Experimentally, FeNi3 (Pm-3m) has a volume of 11.14 Å³/atom (diffraction). When FeNi3 [I4/mmm, No. 139] is calculated with PET-OMat-S (machine-learned potential), the mean atomic volume is 11 Å^3/atom.